- GdLu7Mo12O48 (space group P1): r2SCAN formation energy -2.7 eV per atom
- Cu4Te5Se (space group Pmmn): r2SCAN formation energy 0.0 eV per atom
- cubic Dy2O3: HSE06 (remark: 4f levels left out) calculated band gap 5.5 eV; vs lab value: band gap 5.0 eV
- 2H-TaS2 (space group P63/mmc), no spin: r2SCAN+rVV10 formation energy -1.2 eV per atom; vs lab value: TaS2 (P63/mmc): formation enthalpy -354 kJ/mol (powder, Kubaschewski's thermochemical tables)
- VTiMgO4 (space group P4122): r2SCAN+U bulk modulus 166 GPa
- Pt63K (space group Fm-3m): r2SCAN (remark: the magnetic order is undecided) magnetic moment 0.2 μB per atom
- Al2W4BaB4 (space group I-42m): r2SCAN formation energy -0.2 eV per atom
- Pb4B6O13 (space group I-43m): HSE06 calculated least direct gap 4.13 eV, calculated band gap with spin-orbit coupling 3.69 eV, density 6.77 g/cm³, energy above competing phases 155 meV/atom
- BiSr2Li3 (space group R-3m): r2SCAN+rVV10 volume 30 Å³ per atom
- AuCu2O4 (space group C2/c), (010) surface plane: r2SCAN+U+rVV10 surface energy 1.3 J/m²
- Au4Rh4Mn5Si (space group Cmmm): r2SCAN formation energy -0.5 eV per atom
- Sc4BaK3AsSe7 (space group Cm): r2SCAN density 4.18 g/cm³, energy above competing phases 64 meV/atom, cohesive energy 4.42 eV/atom